First-principles data

Q: What does PET-OMAD-S (machine-learned potential) give for Cu2Zr2SiGeP2 in P-4m2, no. 115 (1/1 superlattice)?
A: The formation energy from the elements is -0.8 eV/atom.

Q: What does hybrid DFT (HSE06) give for Ir2Nb2SiGe in P-6m2, no. 187 (remark: doubtful: it includes the strain energy of another functional's geometry)?
A: The formation energy from the elements is -0.8 eV/atom.

Q: What does AFQMC give for zinc-blende ZnSe in F-43m, no. 216?
A: The average volume per atom is 23 Å³/atom.
Measurements on it find a volume of 22.55 Å³/atom (diffraction).

Q: What does HISS give for Sn2Pb3Sr3O2 in R-3m, no. 166 (1/1 superlattice)?
A: The elastic Debye temperature θD is 223.7 K.